Simulation summary

tetragonal ThOSe [P4/nmm], (100)-oriented surface, t_film = 10.0 Å by DFT (PBEsol) => CBM depth below vacuum 3.0 eV
trigonal GeSi15 [P3m1] by HSE06 hybrid DFT => theoretical max. energy gap near E_F 0.943 eV, theoretical energy gap between occupied and unoccupied states 0.943 eV
hexagonal KBa3Ru2O9 [P63/mmc], neutral missing ruthenium atom, 30-atom supercell, referenced to the pure elements by DFT (PBE) => formation energy E_f 7.9 eV
LiH [Fm-3m], (110) surface, 9.8 Å film by HSE03 => theoretical energy gap 3.7 eV
tetragonal Cs2PtCl5F [I4mm] by DFT (PBEsol) (remark: doubtful) => hole conductivity effective mass (directional harmonic mean) 3.247 m_0
TiNbGa2 [Pmmm], (110) surface, 9.1 Å film by rev-vdW-DF2 => DOS near E_F (about ±0.2 eV) 0.855 states/eV per atom
rhombohedral SnGe4STe4 [R3m], (11-20)-oriented surface, t_film = 4.2 Å by r2SCAN meta-GGA => theoretical E_g (direct) 0.849 eV
orthorhombic NiCu2 [Immm], (010)-oriented surface, t_film = 5.4 Å by DFT (PBE) (remark: doubtful) => DOS near E_F (about ±0.2 eV) 0.977 states/eV per atom
orthorhombic TiNiSi [Pnma], (010) surface, 7.3 Å film by DFT (PBE) => mean NN distance 2.366 Å, film thickness measured between the outermost atomic centers 5.796 Å, shortest interatomic distance 2.264 Å
rutile VO2, (001)-oriented surface, t_film = 7.1 Å by RPBE (remark: doubtful: it includes the strain energy of another functional's geometry) => specific surface energy 1.0 J/m²
monoclinic Ge6Si [C2/m], substitutional aluminum impurity at the germanium site (site 3 of 6), 1 in every 36 substituted by r2SCAN meta-GGA (remark: doubtful) => energy of substitution 0.2 eV
InGaS3 [Cc] by DFT (PBEsol) => lowest zone-center optical phonon frequency (negative if imaginary) 50.69 cm⁻¹
In3Al2As5 [Imm2], (100) surface, 4.2 Å film by DFT (PBEsol) => CBM depth below vacuum 3.8 eV
rhombohedral MgZn4S5 [R3m] by DFT (PBEsol) => theoretical energy gap 2.0 eV
hexagonal BN [P-6m2], ultrathin sheet, 3-layer-thick film by DFT (PBEsol) => theoretical energy gap 4.3 eV [experiment: BN (P-6m2): optical gap = 5.83 eV (film, 1 layer, UV-vis absorption)]
orthorhombic MoAl2 [Cmmm], (010)-oriented surface, t_film = 12.1 Å by SevenNet-l3i5 (machine-learned potential) => specific surface energy 2.0 J/m²
trigonal CdSiCS [P3m1] by GLLB-SC => theoretical E_g (direct) 1.611 eV
KMgBi, thin (100)-oriented layer, ~7 Å thick, indexed on the ordered crystal's axes, outermost K replaced by Tl by r2SCAN meta-GGA => theoretical E_g (direct) 0.467 eV
SbGaSe2Te [Cm], sheet, 1 layer by PET-OMAD-S (machine-learned potential) (remark: doubtful: it includes the strain energy of another functional's geometry) => enthalpy of formation -0.3 eV/atom
monoclinic Bi3SbTe6 [Cm], ultrathin sheet, 2-layer-thick film by r2SCAN+D3(BJ) => mean NN distance 3.058 Å, geometric thickness (center to center of the outermost atoms) 18.00 Å, mean interlayer spacing ⟨d⟩ 10.49 Å
monoclinic GeSi2N4 [P21/m], neutral silicon on the germanium site, 28-atom supercell, referenced to the pure elements by RPBE (remark: doubtful: it includes the strain energy of another functional's geometry) => formation energy E_f -2.8 eV
Hf4NbC5 [I4/mmm], (110) surface, 6.9 Å film by DFT (PBEsol) => work function φ 3.8 eV
hexagonal YAgSi [P-62m], (10-10)-oriented surface, t_film = 18.0 Å by DFT (PBE) (remark: doubtful: it includes the strain energy of another functional's geometry) => specific surface energy 1.5 J/m²
In3GaAlSb5 [R3m] by r2SCAN meta-GGA => a 4.526 Å, lattice constant c 55.43 Å